## BaZnAlSi2 (I-4m2, #119)
r2SCAN+SOC results
density of states within about 0.4 eV of the Fermi level: 0.346 states/eV per atom

## (100)-oriented Pb2SnS3 surface (Immm, #71), 4.1-Å-thick slab
TASK results
electron affinity: 2.30 eV

## Sc2Se3 (P21/m, #11)
DFT-HSE06 results
energy of formation: -1.93 eV/atom

## ordered Cu2Sn0.5Ge0.5Te3 (Cm, #8)
BEEF-vdW results
volume: 29.5 Å³/atom

## (010)-oriented VHf2NbC4 surface (C2/m, #12), 6.3-Å-thick slab
DFT-PBEsol results
work function: 3.67 eV

## Sc6RhAs2 (P31m), Ti substituting for Sc (12-fold site), 1 in 18
DFT-PBEsol results
density of states within about 0.4 eV of the Fermi level: 1.131 states/eV per atom

## Tl2HgSnTe4 (I-42m), (100) surface, 16.8 Å film
DFT-PBEsol results
ionization energy: 4.97 eV

## Lu2Ti2O7 (C2/m, #12), neutral vacant Ti site, 33-site supercell
SOGGA results
calculated gap between filled and empty levels: 0.102 eV

## Sn5Pb3Se8 (Cm)
vdW-DF2 results
remark: doubtful: it includes the strain energy of another functional's geometry
energy of mixing from SnSe and PbSe in the Pnma structure: 25.71 meV/atom

## Fe2Co3Sb4 (Cm, #8)
SevenNet-l3i5 (machine-learned potential) results
remark: doubtful: the cell and its end members may not have kept one structure
energy of mixing from Fe5Sb4 and Co5Sb4 in the I4/m structure: -19.07 meV/atom

## MgHg2Te3 (Imm2)
DFT (LDA) results
remark: doubtful: it includes the strain energy of another functional's geometry
energy of formation: -0.36 eV/atom

## Sc6Ga2O (Fm-3m, #225), neutral Sc-on-Ga antisite defect, 36-atom cell, μi = μi(pure element)
vdW-DF3-opt2 results
remark: doubtful: it includes the strain energy of another functional's geometry
defect formation energy: 2.02 eV

## (11-20)-oriented ordered Mg0.5Cd0.5S surface (R3m, #160), 6.1-Å-thick slab
HISS results
calculated smallest direct gap: 3.787 eV

## ordered Ba0.25Sr0.75S (Cmmm, #65)
PBE0-1/3 results
calculated widest gap near the Fermi level: 4.577 eV
calculated gap between filled and empty levels: 4.577 eV

## Ba2Pt2InSnGe4 (P4mm, #99)
BEEF-vdW results
density of states within about 0.4 eV of the Fermi level: 0.370 states/eV per atom

## Hf3Zn3N (Fd-3m, #227), Hf-site La, sublattice concentration 1/12
r2SCAN+SOC results
density of states within about 0.4 eV of the Fermi level: 0.548 states/eV per atom

## (11-20)-oriented YHfP2 surface (R-3m, #166), 5.7-Å-thick slab
HISS+SOC results
density of states within about 0.2 eV of the Fermi level: 0.242 states/eV per atom

## ZrScCo4Al2 (P4/mmm)
DFT-HSE06 results
remark: doubtful
energy of formation: -0.46 eV/atom

## MgP4 (P21/c)
evGW0@r2SCAN results
calculated band gap: 1.37 eV

## Th2S2SeH2 (R-3m, #166)
DFT (LDA) results
mean electron mass: 0.71 m_e

## Zn31CdS20Te12 (P3m1, #156)
DFT-r2SCAN results
calculated widest gap near the Fermi level: 0.692 eV
calculated gap between filled and empty levels: 0.692 eV

## LaSF (P4/nmm, #129)
DFT-PBEsol results
volume: 18.4 Å³/atom
measured: volume = 18.96 Å³/atom (diffraction)

## GdO2 (C2/m), (010) surface, 7.8 Å film
DFT-PBEsol results
mean distance to the nearest neighbour: 1.952 Å
distance between the film's outermost nuclei: 5.867 Å
shortest distance between two atoms: 1.478 Å

## Pt3In (P63/mmc), (0001) surface, 4.6 Å film
DFT-r2SCAN results
density of states within about 0.2 eV of the Fermi level: 0.997 states/eV per atom